First-principles data

Compound, Space group, experiment, Theory, Formation energy [eV atom⁻¹]
HgIn3, Pm-3m, -, DFT-PBEsol, -0.01
silver antimony diselenide (AgSbSe2), Fd-3m, "AgSbSe2 (Fm-3m): formation enthalpy = -91 kJ/mol (298 K, EMF)", DFT-r2SCAN, -0.21
LiMnF4, P21/c, -, r2SCAN+U, -2.94
La3Si6N11, P4bm, -, DFT-r2SCAN, -1.53
Ge3P2, C2/m, -, DFT-r2SCAN, 0.02
LiPt2In, I4/mmm, -, DFT-r2SCAN, -0.69
RbAg3Nb4O12, C2/m, -, DFT-r2SCAN, -2.25
RbGeCl3, P-3m1, -, r2SCAN+rVV10, -1.51
Bi2Ti2PoS4, P-6m2, -, r2SCAN+D4, -0.95
Na2GeTe3, Cmc21, -, r2SCAN+rVV10, -0.55
CsBeBr3, R3m, -, DFT-r2SCAN, -1.55
Ra2Ba4O, C222, -, DFT-PBEsol, -0.71
ordered K0.5Li0.5NO3, P-4, -, DFT-r2SCAN, -0.99
rhodium(IV) oxide (RhO2), Pa-3, "RhO2 (P42/mnm): formation enthalpy = -245 kJ/mol (extrapolated from measurements at 850 to 1,050 K, at 298 K, from a solid-state electrochemical cell's emf)", DFT-r2SCAN, -0.90
ThAuCd, P-62m, -, DFT-r2SCAN, -0.58
matlockite-type lead bromide fluoride, -, -, rev-vdW-DF2, -1.74
CsTaO2F2, P-62m, -, r2SCAN+rVV10, -3.30
Pd2AgCd, I4/mmm, -, DFT-r2SCAN, -0.30
Cs6CdC48, P2/m, -, DFT-PBEsol, -0.05
rubidium orthovanadate (Rb3VO4), I-42m, -, DFT-r2SCAN, -2.29
AcCdSb, P63/mmc, -, DFT-r2SCAN, -0.69
PbSiTeO6, P312, -, DFT-HSE06, -1.64
BiAsTeSe2, R3m, -, rev-vdW-DF2, -0.22
Na6LiP5O16, Cc, -, r2SCAN+rVV10, -2.42